## chalcopyrite MgSiAs2, +3% biaxial strain in the (001) plane, other dimensions held
DFT-HSE06 results
theoretical smallest direct gap: 1.800 eV
energy relative to the unstrained cell: 18.77 meV/atom
mean in-plane stress, positive in tension: 4.019 GPa
experiment: unstrained MgSiAs2 (I-42d): band gap = 1.83 eV

## RbLiBr2 in R-3m
GW (G₀W₀@r2SCAN) results
theoretical smallest direct gap: 6.749 eV

## MgZnO2 in P-4m2, at 1.5 GPa
DFT-HSE06 results
theoretical smallest direct gap: 3.593 eV
experiment: MgZnO2 (alloy, P63mc): band gap = 4.5 eV (film)

## Cu2HgSiSeTe3 in Cm, -3.6% uniaxial strain along [100]
r2SCAN+rVV10 results
theoretical smallest direct gap: 0.291 eV